When LaTe$_{2}$S (space group Cmcm, orthorhombic) is calculated with r²SCAN+rVV10, the volume is 28.7 Å3/atom. When WSr$_{3}$O$_{6}$ (space group Cmce, orthorhombic) is calculated with r²SCAN+U, the volume is 14.6 Å3/atom. We ran r²SCAN on Zr$_{4}$MgN$_{6}$ (space group C2/m, monoclinic) and found that its volume is 12.8 Å3/atom. When Y2O3 (Ia-3) is measured, the volume is 14.87 Å³/atom (diffraction). We ran HSE on cubic Y$_{2}$O$_{3}$ (space group Ia$\bar{3}$, cubic) and found that its volume is 14.8 Å3/atom. When Th$_{2}$Rb$_{7}$Se$_{9}$ (space group P2/m, monoclinic) is calculated with r²SCAN, the volume is 37.1 Å3/atom. When In$_{2}$SbN (space group Pna2$_{1}$, orthorhombic) is calculated with r²SCAN, the volume is 23.4 Å3/atom. When Li2ZnNi2TiO6 (space group C2/m) is calculated with r²SCAN, the volume is 8.9 Å3/atom. In experiments on Ti2O3 (R-3c), the volume is 10.53 Å³/atom (diffraction). When Ti2O3 (space group Immm) is calculated with r²SCAN, the volume is 10.5 Å3/atom. We ran r²SCAN on YScGaSbO7 (space group Ima2) and found that its volume is 11.6 Å3/atom. When BeCdAs4 (space group Pc) is calculated with r²SCAN+rVV10, the volume is 22.8 Å3/atom. We ran r²SCAN+U on NiBr$_{2}$O$_{6}$ (space group Pa$\bar{3}$, cubic) and found that its volume is 14.8 Å3/atom. When Ba3LaZr2Ti2N8 (space group Pm) is calculated with r²SCAN+rVV10, the volume is 16.3 Å3/atom. When CrWO4 (space group Cmmm) is calculated with r²SCAN+U, the volume is 10.7 Å3/atom. When TaY$_{2}$C$_{2}$ (space group P$\bar{3}$m1, trigonal) is calculated with r²SCAN+D4, the volume is 16.9 Å3/atom. Experimentally, PdS2 (Pbca) has a volume of 18.99 Å³/atom (diffraction). When pyrite-type PdS$_{2}$ (space group Pa$\bar{3}$, cubic) is calculated with r²SCAN, the volume is 17.4 Å3/atom. We ran r²SCAN+U on MoWO$_{6}$ (space group Pc, monoclinic) and found that its volume is 13.5 Å3/atom. We ran r²SCAN on AlTi$_{3}$B$_{8}$ (space group P6/mmm, hexagonal) and found that its volume is 8.5 Å3/atom. We ran r²SCAN on CuNaS$_{2}$ (space group Cmcm, orthorhombic) and found that its volume is 23.4 Å3/atom. When ZnCu$_{3}$Te$_{4}$ (space group I$\bar{4}$2m, tetragonal) is calculated with r²SCAN+rVV10, the volume is 25.3 Å3/atom. We ran r²SCAN on Pb$_{2}$Ba (space group P$\bar{3}$m1, trigonal) and found that its volume is 38.0 Å3/atom. When BiBaO$_{2}$Br (space group Pnma, orthorhombic) is calculated with r²SCAN+rVV10, the volume is 22.6 Å3/atom. We ran r²SCAN+rVV10 on Bi$_{2}$CaBa$_{2}$ (space group Pnma, orthorhombic) and found that its volume is 42.8 Å3/atom. When GaSiTe (space group R$\bar{3}$m, rhombohedral) is calculated with optB86b-vdW, the volume is 27.0 Å3/atom. We ran HSE on SbAs3O6 (space group P4332) and found that its volume is 19.2 Å3/atom.